DFT results

Compound  Symmetry  System  Functional  Remark  Result  lab value
tetragonal BaGaMgNaS2Se2  P-4  -  r2SCAN  -  density 3.82 g/cm³; cohesive energy 3.85 eV/atom  -
tetragonal GaGe2Mo  P4_2/mnm  -  HSE06  -  calculated band gap 0.00 eV  -
trigonal Sb2Se2Te  P-3m1  -  r2SCAN+rVV10  -  density 5.94 g/cm³; energy above competing phases 53 meV/atom; cohesive energy 2.87 eV/atom  -
trigonal PoTe  P3_221  (10-10)-oriented surface  r2SCAN+rVV10  -  ionization energy 4.81 eV  -
orthorhombic Tl2S5 (thallium pentasulfide)  P2_12_12_1  -  r2SCAN+rVV10  -  net magnetic moment 0.00 μB/atom  -
BaAu2SnTe4  I222  -  r2SCAN  -  formation energy -0.65 eV/atom  -
monoclinic BiCrO3 (bismuth chromite)  C2/c  -  r2SCAN+U  -  bulk modulus 140 GPa  -
orthorhombic AcAlN2  P2_12_12_1  -  r2SCAN  -  density 7.47 g/cm³; energy above competing phases 93 meV/atom; cohesive energy 5.59 eV/atom  -
monoclinic GaLiN4Zn4  C2  -  HSE06  -  volume 11.2 Å³/atom  -
Bi8SiF6  C2/c  (112) surface  r2SCAN  -  surface energy 0.16 J/m2  -
tetragonal Al2BeSe4  P-42m  -  r2SCAN+rVV10  -  net magnetic moment 0.00 μB/atom  -
tetragonal CaLiO  P4/nmm  -  r2SCAN  -  least plasma energy over polarisations 1.02 eV; ratio of the second-greatest to the greatest of the three principal plasma energies 1; share of sunlight that a flat surface absorbs 55 %; transmittance of daylight through a film 10 nm thick 82 %; plasmonic quality −ε1/ε2 at 633 nm 0.00; reflectance at 633 nm 38 %  -
tetragonal Ge5SiTi10  I422  -  r2SCAN  -  formation energy -0.74 eV/atom  -
Hf2Mn3Co  P4332  -  r2SCAN  -  net magnetic moment 1.36 μB/atom  -
orthorhombic H3Li2Rh  Immm  -  r2SCAN  -  volume 7.8 Å³/atom  -
monoclinic GeNa2Sn4Zn  Cc  temperature: 300  HSE06  -  lattice thermal conductivity along c at 300 K by the Boltzmann equation in HSE06 0.85 W/(m K)  -
tetragonal AlGeO6SiTl  I4_1/a  -  r2SCAN  -  volume 15.5 Å³/atom  -
cubic Os2SiV  Fm-3m  -  r2SCAN  the magnetic order is undecided  net magnetic moment 0.00 μB/atom  -
cubic Co7Pt  Fm-3m  -  r2SCAN  -  bulk modulus 209 GPa  -
tetragonal perovskite O3SnTi  P4mm  -  r2SCAN  -  bulk modulus 75 GPa  O3SnTi (R-3): bulk modulus 23 GPa (synchrotron powder diffraction in a diamond anvil cell to 19 GPa)
trigonal CoCsNi2O6  P-31m  -  r2SCAN+U  -  density 4.71 g/cm³; energy above competing phases -33 meV/atom  -
monoclinic CuIr2Ni2  C2/m  -  r2SCAN+rVV10  -  density 15.39 g/cm³; energy above competing phases 82 meV/atom; cohesive energy 5.76 eV/atom; states at Fermi level 1.05 per eV per atom  -
monoclinic O3TiV  C2/m  -  r2SCAN+U  -  bulk modulus 151 GPa  -
tetragonal CCo2I3N4Ti10  P-4m2  -  r2SCAN  the magnetic order is undecided  net magnetic moment 0.10 μB/atom  -
monoclinic STeZr  P2_1/m  temperature: 600, bands: hse06, doping: 20  r2SCAN's bands fitted to HSE06's (with spin-orbit coupling)  -  band gap of the bands used, in HSE06 with spin-orbit coupling, negative for an overlap 0.08 eV  -
rhombohedral LiLuTe4Zn2  R3m  -  r2SCAN+rVV10  -  shear modulus 16 GPa; Young's modulus 43 GPa  -
Mg2TiB6  Pbam  (111) surface  r2SCAN  -  surface energy 2.35 J/m2  -
cubic O6Se2Si  Pa-3  (111)-oriented surface  r2SCAN+rVV10  -  surface energy 0.95 J/m2  -
rhombohedral In2NbS2  R3m  -  r2SCAN+rVV10  -  formation energy -0.85 eV/atom  -
orthorhombic AgIn  Cmcm  -  r2SCAN+rVV10  -  plasma frequency along a 7.98 eV; plasma frequency along b 6.85 eV; plasma frequency along c 7.94 eV; highest plasma frequency of any direction 7.98 eV  -
orthorhombic B4Ta2W  Imm2  -  PBEsol  -  density 14.04 g/cm³; energy above competing phases 5 meV/atom; states at Fermi level 0.34 per eV per atom  -
hexagonal TaC (tantalum carbide)  P6_3/mmc  (10-10)-oriented surface  PBEsol  -  work function 4.05 eV  TaC (Fm-3m): work function 3.8 eV